formula; symmetry; system; functional; remark; result; experiment
FeNi; C2/m, no. 12; -1.5% strain applied along the [010] axis; DFT-PBE; -; net moment 1.62 μB/atom; unstrained Fe0.5Ni0.5 (alloy, Fm-3m): saturation moment per atom 1.69 μB (experimental value quoted from Swartzendruber et al.)
Ba2AuAlCl8; P4mm; -; PBE+D3(BJ); -; energy of formation -1.67 eV/atom; -
InPt2YSb; P4/nmm, no. 129; -; DFT-PBEsol; -; lowest optical phonon at the zone centre (negative if imaginary) -59.27 cm⁻¹; -
1T-hafnium disulfide; P-3m1, no. 164; +3% (0001) biaxial strain; MACE-MPA-0+D3(BJ) (machine-learned potential); -; lowest optical phonon at the zone centre (negative if imaginary) 155.3 cm⁻¹; -
GaCuAsCl; R3m, no. 160; -; DFT (LDA); without LO-TO splitting; top optical phonon 318 cm-1; -
Ni3Pd2CoFe2; Pmm2, no. 25; -; EAM (force field); without LO-TO splitting; top optical phonon 278 cm-1; -
MoZnCa2O6; I4/m, no. 87; -; DFT-r2SCAN; doubtful; hole mass (harmonic mean over directions) 0.723 m_e; -
KLaHf2O6; Fm-3m; at 3 GPa; r2SCAN+D3(BJ); -; computed smallest direct gap 3.339 eV; -
NiCo2Fe; P2/m, no. 10; -; EAM (force field); -; volume 11.2 Å³/atom; -
TiLa2PbO6; R-3, no. 148; 3 GPa; PET-MAD-S 1.6+D3(BJ) (machine-learned potential); -; volume 14.3 Å³/atom; -
AgNiIn2; F-43m, no. 216; -; PET-OMat-S (machine-learned potential); doubtful: the cell is unstable against strain in DFT; "elastic constant C11 43.09 GPa; elastic constant C12 88.66 GPa; elastic constant C44 3.50 GPa"; -
TiNiCdTe4; -; ultrathin sheet, in-plane strain: +0.5%, biaxial; WC; doubtful; work function 4.67 eV; -